Simulation summary

AlNbO4 in P21212, orthorhombic, -0.5% equibiaxial strain in (100) by LDA → calculated direct band gap 2.541 eV
Na4SrAs2 in R-3m, rhombohedral by r2SCAN → electron effective mass m* 0.12 m₀
AuS2Cl in C2221 by r2SCAN+D3(BJ) → electron effective mass m* 0.84 m₀
Pt in Fm-3m, cubic by PBEsol → average volume per atom 15.0 Å³/atom; vs measured: volume = 15.08 Å³/atom (diffraction)
BaLi4Sb2 in R-3m, rhombohedral by GW (G₀W₀@r2SCAN) → calculated VBM–CBM gap 1.28 eV
MoRhCoCu in F-43m, cubic by PBEsol (remark: not the ground state) → calculated VBM–CBM gap 0.00 eV
Ta2W3Co4 in P-3m1, trigonal by PET-OMat-S (machine-learned potential) → arithmetic mean of the Voigt and Reuss shear moduli 45.27 GPa, Hill Young's modulus EH 127.2 GPa, c11 325.8 GPa, c12 195.8 GPa, c13 153.8 GPa, c33 356.9 GPa
C14H14N4O6 in P-1, at 1.5 GPa by HSE06+D3(BJ) → calculated direct band gap 3.519 eV
GeF4 in C2/c, +1% biaxial strain in the (010) plane by PET-OMAD-S+D3(BJ) (machine-learned potential) → average volume per atom 15.2 Å³/atom; vs measured: unstrained GeF4 (I-43m): volume = 16.50 Å³/atom (diffraction)
Ni2Se3 in R-3m by HSE06 → calculated VBM–CBM gap 0.00 eV
MnPdCo3Ni3 in Amm2, orthorhombic by PET-OMat-S (machine-learned potential) → average volume per atom 11.7 Å³/atom
La6InGa in P-6m2, at 2 GPa by r2SCAN → electronic DOS in a window of about ±0.2 eV centered on the Fermi energy 1.132 states/eV per atom
Mg2Pt9Ru in P4/mmm by r2SCAN+SOC → heat of formation -0.38 eV per atom
AgAlSnTe4 in I-4 by optB88-vdW (remark: doubtful: it includes the strain energy of another functional's geometry) → heat of formation -0.26 eV per atom
IrTeF in P3m1 by rev-vdW-DF2 → electron effective mass m* 1.18 m₀
SrCo2SiGe in I4mm, tetragonal by MACE-MPA-0 (machine-learned potential) (remark: without LO-TO splitting) → highest optical phonon frequency at Γ 330 1/cm
Cs2UO2I4 in C2/m, monoclinic by BEEF-vdW → incompressibility 9 GPa
CsPbI3 in Cmcm, orthorhombic by MACE-MPA-0 (machine-learned potential) → average volume per atom 48.9 Å³/atom; vs measured: CsPbI3 (Pnma): volume = 44.51 Å³/atom (295 K, diffraction)
Mg3Ag2P2S in P4/mmm by PBEsol → lowest Γ-point phonon frequency excluding acoustic modes (imaginary reported as negative) 43.62 1/cm
FeGa2 in Fddd, orthorhombic by PBEsol → mass per unit volume 8.495 g/cm^3, average nearest-neighbor distance 2.469 Å, a-axis length 4.608 Å, length of lattice vector b 7.891 Å, unit-cell edge length c 8.399 Å, average of the 10 shortest interatomic distances from the Ga site 2.585 Å
Na5NpO6 in C2/m, monoclinic, +0.75% equibiaxial strain in (100) by PBEsol (remark: without LO-TO splitting) → highest optical phonon frequency at Γ 673 1/cm
SrTiSb2 in R-3m, rhombohedral by PBEsol+DMFT → largest lasting magnetic moment of any d shell in the paramagnetic regime 0.129 μB, largest equal-time local magnetic moment of any d shell 1.522 μB, m*/m_band 1.163
CdZn2Te3 in P3m1 by B1WC → average volume per atom 29.7 Å³/atom
CsMg4SbBi2 in P4/mmm, tetragonal by LDA → reciprocal of the direction-averaged inverse hole effective mass 0.204 m₀, arithmetic mean of the Voigt and Reuss shear moduli 18.24 GPa, Hill Young's modulus EH 45.13 GPa, c11 65.38 GPa, c12 15.18 GPa
RbCeTe2 in R-3m, rhombohedral by PET-OMat-S (machine-learned potential) → heat of formation -1.36 eV per atom
Au2ScInS4 in P2221, orthorhombic by HSE06 → calculated direct band gap 2.365 eV
LaCrRh6 in P4/mmm, tetragonal by MACE-MPA-0 (machine-learned potential) → incompressibility 169 GPa
MoWPt4 in C2/m by r2SCAN → average volume per atom 15.2 Å³/atom
BaBiCuS2Se in Cmcm by r2SCAN → average volume per atom 25.5 Å³/atom
pyrite-type PdSe2, under uniaxial strain of +2% in the [010] direction, other dimensions fixed by TM → energy difference ΔE with respect to the unstrained lattice 2.420 meV atom⁻¹, uniaxial tensile stress (negative in compression) 2.044 GPa
Pd2Co3In3 in P-62m, hexagonal, lattice parameters set to Pd2Au3In3 values by rev-vdW-DF2 (remark: doubtful) → electronic DOS in a window of about ±0.2 eV centered on the Fermi energy 1.094 states/eV per atom
ordered In0.2Ga0.8P in Cm, monoclinic by LDA (remark: doubtful: the result may owe much to the strain of another method's geometry) → calculated direct band gap 1.275 eV